| formula | space group | system | theory | remark | result | experiment |
|---|---|---|---|---|---|---|
| MnP | - | (100) film, about 8 Å thick, with B for the outermost P | DFT (PBE) | - | density of electronic states g(E) within roughly 0.2 eV on either side of the Fermi level 0.687 states/eV per atom; spin polarisation in the vicinity of the Fermi level -29.75 %; maximum site-projected spin moment 2.100 μ_B | - |
| (110) L10 NiCu surface | - | 14.0 Å slab | DFT (PBEsol) | doubtful | density of electronic states g(E) within roughly 0.2 eV on either side of the Fermi level 1.309 states/eV per atom | - |
| Au1 Hf2 | - | (001)-oriented film, ≈12 Å thick, Hf → Zr substitution at the outermost Hf sites | DFT (PBEsol) | - | density of electronic states g(E) within roughly 0.2 eV on either side of the Fermi level 1.133 states/eV per atom | - |
| YAuSn | P63mc | - | DFT (PBE) | - | density of electronic states g(E) within roughly 0.2 eV on either side of the Fermi level 0.147 states/eV per atom | - |
| HfTiGe2Si2 | C2 | - | DFT-LDA | - | density of electronic states g(E) within roughly 0.2 eV on either side of the Fermi level 0.339 states/eV per atom | - |
| PdAl2 | - | (111) film, about 14 Å thick | DFT (PBE) | doubtful | density of electronic states g(E) within roughly 0.2 eV on either side of the Fermi level 0.410 states/eV per atom | - |
| (010) Al1 Cu3 surface | P21/m | 5.4 Å slab | PBE+D3 | doubtful | density of electronic states g(E) within roughly 0.2 eV on either side of the Fermi level 0.311 states/eV per atom | - |
| (111) L12 MnNi3 surface | - | 8.2 Å slab | DFT (PBE) | - | density of electronic states g(E) within roughly 0.2 eV on either side of the Fermi level 1.062 states/eV per atom; spin polarisation in the vicinity of the Fermi level -28.59 %; maximum site-projected spin moment 3.646 μ_B | - |
| Mo1 W1 | - | (001)-oriented film, ~9 Å slab cut parallel to {110} of the cubic parent structure, with Ta occupying the outermost Mo sites | DFT (PBE) | - | density of electronic states g(E) within roughly 0.2 eV on either side of the Fermi level 0.730 states/eV per atom | - |
| tungsten diphosphide | Cmc21 | - | BLYP | - | density of electronic states g(E) within roughly 0.2 eV on either side of the Fermi level 0.193 states/eV per atom | - |
| La1 Mn2 Si2 | I4/mmm | - | DFT (PBEsol) | - | density of electronic states g(E) within roughly 0.2 eV on either side of the Fermi level 0.594 states/eV per atom; spin polarisation in the vicinity of the Fermi level -5.07 %; maximum site-projected spin moment 1.756 μ_B | ordered moment 2.4 μB (for Mn, roughly, the total moment in a canted structure, at 2 K, by neutron diffraction) |
| S4 Sn1 Ta1 | P2/m | isolated sheet, 1 layer thick | DFT-LDA | - | density of electronic states g(E) within roughly 0.2 eV on either side of the Fermi level 0.395 states/eV per atom | - |